First-principles data

crystal, space group, measured, method, result
alpha-NiS, P63/mmc, -, PBEsol, aggregate shear modulus 23.2 GPa; polycrystalline elastic modulus E 66.4 GPa; polycrystalline Poisson's ratio ν 0.431; elastic stiffness constant C11 208 GPa; elastic stiffness constant C12 158 GPa; elastic stiffness constant C13 117 GPa
diamond cubic Si, Fd-3m, "shear modulus 66.5 GPa, Young's modulus 179 GPa (single crystal, 298 K, whisker), Poisson's ratio 0.28 (diamond cubic, 300 K, (100) orientation), C11 166 GPa (single crystal, 300 K), C12 64.4 GPa (single crystal), C13 63.9 GPa (single crystal, literature standard; sample axes, axes 1 and 2 not cube axes)", vdW-DF2, aggregate shear modulus 63.8 GPa; polycrystalline elastic modulus E 150 GPa; polycrystalline Poisson's ratio ν 0.179; elastic stiffness constant C11 144 GPa; elastic stiffness constant C12 45.0 GPa; elastic stiffness constant C13 45.0 GPa
NiO, No. 225, "shear modulus 90.8 GPa (at 298 K, from the elastic constants), Young's modulus 231.9 GPa (single crystal, 298 K), Poisson's ratio 0.28 (single crystal, 298 K), C11 271 GPa (298 K, ultrasonic), C12 125 GPa (298 K, ultrasonic)", BEEF-vdW, aggregate shear modulus 76.6 GPa; polycrystalline elastic modulus E 201 GPa; polycrystalline Poisson's ratio ν 0.314; elastic stiffness constant C11 318 GPa; elastic stiffness constant C12 111 GPa; elastic stiffness constant C13 111 GPa
NASICON-type RbTi₂(PO₄)₃, -, -, LDA, aggregate shear modulus 59.5 GPa; polycrystalline elastic modulus E 155 GPa; polycrystalline Poisson's ratio ν 0.300; elastic stiffness constant C11 176 GPa; elastic stiffness constant C12 75.9 GPa; elastic stiffness constant C13 114 GPa
Bi₂Ge₃O₉, No. 176, -, vdW-DF3-opt2, aggregate shear modulus 31.9 GPa; polycrystalline elastic modulus E 79.6 GPa; polycrystalline Poisson's ratio ν 0.246; elastic stiffness constant C11 107 GPa; elastic stiffness constant C12 22.0 GPa; elastic stiffness constant C13 33.6 GPa
NaBrO₃, No. 198, "shear modulus 16.68 GPa (cubic, single crystal, 298 K, Hill average of single-crystal constants, adiabatic, ultrasonic pulse), Poisson's ratio 0.265 (cubic, single crystal, 298 K, Hill average of single-crystal constants, adiabatic, ultrasonic pulse), C11 55.8 GPa (at 298 K, by ultrasonic pulse superposition), C12 19.1 GPa (cubic, single crystal, 298 K)", revTPSS, aggregate shear modulus 15.9 GPa; polycrystalline elastic modulus E 39.2 GPa; polycrystalline Poisson's ratio ν 0.232; elastic stiffness constant C11 48.6 GPa; elastic stiffness constant C12 12.2 GPa; elastic stiffness constant C13 12.2 GPa
Mg₂Pb, No. 225, "shear modulus 28.4 GPa (Voigt average from measured stiffnesses), Young's modulus 68.2 GPa, Poisson's ratio 0.21, C11 71.7 GPa, C12 22.1 GPa", RPBE, aggregate shear modulus 21.4 GPa; polycrystalline elastic modulus E 52.5 GPa; polycrystalline Poisson's ratio ν 0.228; elastic stiffness constant C11 55.6 GPa; elastic stiffness constant C12 20.4 GPa; elastic stiffness constant C13 20.4 GPa
rock salt NaCl, No. 225, "shear modulus 15.3 GPa (halite), Young's modulus 38 GPa (cubic, polycrystal, 293 K), Poisson's ratio 0.256 (rock salt, 300 K, Hill average from single-crystal constants, ultrasonic pulse), C11 49 GPa (rock-salt, 298 K), C12 13 GPa (rock-salt, 298 K)", PBEsol, aggregate shear modulus 15.3 GPa; polycrystalline elastic modulus E 38.4 GPa; polycrystalline Poisson's ratio ν 0.253; elastic stiffness constant C11 54.9 GPa; elastic stiffness constant C12 11.4 GPa; elastic stiffness constant C13 11.4 GPa
cubic Na₂S, -, "C11 81.4 GPa (antifluorite), C12 33.4 GPa (antifluorite)", optB88-vdW, aggregate shear modulus 18.8 GPa; polycrystalline elastic modulus E 46.6 GPa; polycrystalline Poisson's ratio ν 0.241; elastic stiffness constant C11 55.8 GPa; elastic stiffness constant C12 17.1 GPa; elastic stiffness constant C13 17.1 GPa
scheelite-type BaWO₄, -, -, optB88-vdW, aggregate shear modulus 26.3 GPa; polycrystalline elastic modulus E 69.4 GPa; polycrystalline Poisson's ratio ν 0.318; elastic stiffness constant C11 98.7 GPa; elastic stiffness constant C12 57.7 GPa; elastic stiffness constant C13 44.3 GPa
monoclinic LaPO₄, -, "shear modulus 58 GPa (polycrystal), Young's modulus 151 GPa (polycrystal), Poisson's ratio 0.28 (monazite)", r2SCAN0, aggregate shear modulus 57.0 GPa; polycrystalline elastic modulus E 148 GPa; polycrystalline Poisson's ratio ν 0.297; elastic stiffness constant C11 265 GPa; elastic stiffness constant C12 75.8 GPa; elastic stiffness constant C13 72.8 GPa
Ta, No. 229, "shear modulus 69.2 GPa (bcc, polycrystal, 298 K), Young's modulus 185 GPa (annealed), Poisson's ratio 0.342 (bcc), C11 267 GPa (bcc, single crystal, 298 K), C12 161 GPa (bcc, single crystal, 298 K)", BLYP, aggregate shear modulus 50.3 GPa; polycrystalline elastic modulus E 138 GPa; polycrystalline Poisson's ratio ν 0.374; elastic stiffness constant C11 242 GPa; elastic stiffness constant C12 153 GPa; elastic stiffness constant C13 153 GPa
spinel ZnCr₂S₄, -, -, MS2, aggregate shear modulus 45.2 GPa; polycrystalline elastic modulus E 118 GPa; polycrystalline Poisson's ratio ν 0.299; elastic stiffness constant C11 145 GPa; elastic stiffness constant C12 74.1 GPa; elastic stiffness constant C13 74.1 GPa
Cr₂GaC, No. 194, -, rev-vdW-DF2, aggregate shear modulus 118 GPa; polycrystalline elastic modulus E 291 GPa; polycrystalline Poisson's ratio ν 0.227; elastic stiffness constant C11 318 GPa; elastic stiffness constant C12 80.0 GPa; elastic stiffness constant C13 119 GPa
MgCu2-type GdAl₂, -, "C11 161 GPa, C12 34.92 GPa (4 K, measured elastic constants), C44 64.61 GPa (4 K, measured elastic constants)", r2SCAN, aggregate shear modulus 68.8 GPa; elastic stiffness constant C11 178 GPa; elastic stiffness constant C12 34.0 GPa; elastic stiffness constant C13 34.0 GPa; elastic stiffness constant C33 178 GPa; elastic stiffness constant C44 66.7 GPa
CeOs4P12, Im-3, -, optB86b-vdW, aggregate shear modulus 121 GPa; polycrystalline elastic modulus E 297 GPa; polycrystalline Poisson's ratio ν 0.224; elastic stiffness constant C11 348 GPa; elastic stiffness constant C12 94.5 GPa; elastic stiffness constant C13 94.5 GPa
Zr₂SnC MAX phase, -, Young's modulus 178 GPa, LDA, aggregate shear modulus 89.9 GPa; polycrystalline elastic modulus E 224 GPa; polycrystalline Poisson's ratio ν 0.247; elastic stiffness constant C11 253 GPa; elastic stiffness constant C12 73.4 GPa; elastic stiffness constant C13 105 GPa
rock-salt NbC, Fm-3m, "shear modulus 188 GPa (B1, 300 K), Young's modulus 580 GPa, Poisson's ratio 0.229, C11 620 GPa (rock salt, single crystal), C12 200 GPa (rock salt, single crystal)", HSE06, aggregate shear modulus 234 GPa; polycrystalline elastic modulus E 568 GPa; polycrystalline Poisson's ratio ν 0.215; elastic stiffness constant C11 740 GPa; elastic stiffness constant C12 128 GPa; elastic stiffness constant C13 128 GPa
sinoite (Si₂ON₂), -, "shear modulus 90.6 GPa (polycrystal, 100% dense, ultrasonic pulse-echo overlap and resonance), Young's modulus 216.5 GPa (polycrystal, 100% dense, ultrasonic pulse-echo overlap and resonance), Poisson's ratio 0.2 (ceramic, extrapolated to zero porosity, MgO additive, ultrasonic phase comparison)", PBEsol, aggregate shear modulus 92.6 GPa; polycrystalline elastic modulus E 223 GPa; polycrystalline Poisson's ratio ν 0.203; elastic stiffness constant C11 296 GPa; elastic stiffness constant C12 72.6 GPa; elastic stiffness constant C13 46.9 GPa
cubic perovskite KMnF3, Pm-3m, "shear modulus 30.96 GPa (perovskite, single crystal, 298 K, Hill average of single-crystal constants, ultrasonic pulse), Poisson's ratio 0.294 (perovskite, single crystal, 298 K, Hill average of single-crystal constants, ultrasonic pulse), C11 114.6 GPa (perovskite, single crystal, 298 K, Brillouin light scattering), C12 39.7 GPa (perovskite, 293 K, sound velocity)", r2SCAN0, aggregate shear modulus 33.8 GPa; polycrystalline elastic modulus E 87.9 GPa; polycrystalline Poisson's ratio ν 0.302; elastic stiffness constant C11 138 GPa; elastic stiffness constant C12 42.0 GPa; elastic stiffness constant C13 42.0 GPa
galenobismutite (PbBi₂S₄), -, -, revTPSS, aggregate shear modulus 26.9 GPa; polycrystalline elastic modulus E 69.2 GPa; polycrystalline Poisson's ratio ν 0.284; elastic stiffness constant C11 81.1 GPa; elastic stiffness constant C12 36.5 GPa; elastic stiffness constant C13 31.5 GPa
CdSiP₂, No. 122, -, HSE06, aggregate shear modulus 43.4 GPa; polycrystalline elastic modulus E 111 GPa; polycrystalline Poisson's ratio ν 0.278; elastic stiffness constant C11 129 GPa; elastic stiffness constant C12 58.8 GPa; elastic stiffness constant C13 66.3 GPa
ZnTe, F-43m, "shear modulus 23 GPa (polycrystal, 298 K), Young's modulus 61.1 GPa, Poisson's ratio 0.31, C11 72.2 GPa (cubic), C12 40.7 GPa (300 K)", revPBE, aggregate shear modulus 21.6 GPa; polycrystalline elastic modulus E 54.8 GPa; polycrystalline Poisson's ratio ν 0.267; elastic stiffness constant C11 58.5 GPa; elastic stiffness constant C12 29.6 GPa; elastic stiffness constant C13 29.6 GPa
rock salt RbI, No. 225, "shear modulus 4.99 GPa (rock salt, 295 K, Hill average of measured single-crystal constants, ultrasonic pulse), Young's modulus 13 GPa (polycrystal, 298 K), Poisson's ratio 0.304 (NaCl structure, polycrystal, 298 K, Voigt-Reuss-Hill average of single-crystal constants, from single-crystal elastic constants), C11 25.73 GPa (NaCl type, single crystal, 298 K), C12 3.82 GPa (cubic, single crystal, 300 K)", vdW-DF-cx, aggregate shear modulus 5.23 GPa; polycrystalline elastic modulus E 13.4 GPa; polycrystalline Poisson's ratio ν 0.284; elastic stiffness constant C11 27.8 GPa; elastic stiffness constant C12 1.7 GPa; elastic stiffness constant C13 1.7 GPa
Lu2O3, Ia-3, "shear modulus 69.31 GPa (Mn2O3 type, polycrystal, 293 K, 96% dense, resonance), Young's modulus 180 GPa (cubic), Poisson's ratio 0.3 (ceramic)", r2SCAN+rVV10, aggregate shear modulus 74.7 GPa; polycrystalline elastic modulus E 195 GPa; polycrystalline Poisson's ratio ν 0.306; elastic stiffness constant C11 251 GPa; elastic stiffness constant C12 125 GPa; elastic stiffness constant C13 125 GPa
zinc blende GaSb, -, "shear modulus 34.2 GPa (isotropic average of measured elastic constants), Young's modulus 76 GPa (cubic, 298 K), Poisson's ratio 0.3 (sphalerite), C11 88.5 GPa (single crystal, 298 K, adiabatic), C12 40.33 GPa (single crystal, 293 K, ultrasonic)", vdW-DF-cx, aggregate shear modulus 30.0 GPa; polycrystalline elastic modulus E 74.9 GPa; polycrystalline Poisson's ratio ν 0.250; elastic stiffness constant C11 77.7 GPa; elastic stiffness constant C12 36.1 GPa; elastic stiffness constant C13 36.1 GPa
LiSrAlF₆, No. 163, "Young's modulus 109 GPa (trigonal, 300 K)", PBE+D3, aggregate shear modulus 30.8 GPa; polycrystalline elastic modulus E 79.2 GPa; polycrystalline Poisson's ratio ν 0.287; elastic stiffness constant C11 101 GPa; elastic stiffness constant C12 38.1 GPa; elastic stiffness constant C13 45.3 GPa
alpha-Zr, No. 194, "shear modulus 33 GPa (hexagonal), Young's modulus 90 GPa, Poisson's ratio 0.33 (hcp, polycrystal, 97.6% purity, textured), C11 143.4 GPa (hcp, single crystal, 298 K), C12 74 GPa (hexagonal, single crystal, 298 K), C13 65.4 GPa (hexagonal, single crystal, 298 K)", B3LYP, aggregate shear modulus 49.3 GPa; polycrystalline elastic modulus E 126 GPa; polycrystalline Poisson's ratio ν 0.281; elastic stiffness constant C11 162 GPa; elastic stiffness constant C12 60.5 GPa; elastic stiffness constant C13 63.0 GPa
Rh, No. 225, "shear modulus 154.2 GPa, Young's modulus 386 GPa (293 K, 99% purity), Poisson's ratio 0.26 (fcc, 293 K), C11 412.6 GPa (single crystal, 300 K), C12 194 GPa (fcc, 300 K)", PBE, aggregate shear modulus 153 GPa; polycrystalline elastic modulus E 383 GPa; polycrystalline Poisson's ratio ν 0.254; elastic stiffness constant C11 412 GPa; elastic stiffness constant C12 182 GPa; elastic stiffness constant C13 182 GPa
cubic CsPbCl₃, -, "shear modulus 5.67 GPa (cubic perovskite, single crystal, 323 K, isotropic Hill average from single-crystal elastic constants, ultrasonic pulse), Poisson's ratio 0.373 (cubic perovskite, 323 K, Hill average of single-crystal constants, pulse ultrasonic elastic constants)", r2SCAN0, aggregate shear modulus 10.6 GPa; polycrystalline elastic modulus E 27.7 GPa; polycrystalline Poisson's ratio ν 0.313; elastic stiffness constant C11 57.3 GPa; elastic stiffness constant C12 8.4 GPa; elastic stiffness constant C13 8.4 GPa
cubic Sc2O3, Ia-3, "shear modulus 90.52 GPa (sonic resonance), Young's modulus 241.24 GPa (ceramic, transparent, low porosity), Poisson's ratio 0.288 (polycrystal, 99.8% dense, ultrasonic pulse-echo)", r2SCAN+D4, aggregate shear modulus 87.7 GPa; polycrystalline elastic modulus E 227 GPa; polycrystalline Poisson's ratio ν 0.295; elastic stiffness constant C11 291 GPa; elastic stiffness constant C12 132 GPa; elastic stiffness constant C13 132 GPa
hcp Y, No. 194, "shear modulus 25.5 GPa (α), Young's modulus 66.29 GPa, Poisson's ratio 0.243 (polycrystal, 295 K), C11 77.9 GPa (hexagonal, single crystal, 298 K, adiabatic), C12 28.5 GPa (hexagonal, single crystal, 298 K, adiabatic), C13 21 GPa", HSE06, aggregate shear modulus 31.1 GPa; polycrystalline elastic modulus E 75.0 GPa; polycrystalline Poisson's ratio ν 0.206; elastic stiffness constant C11 86.0 GPa; elastic stiffness constant C12 29.5 GPa; elastic stiffness constant C13 15.2 GPa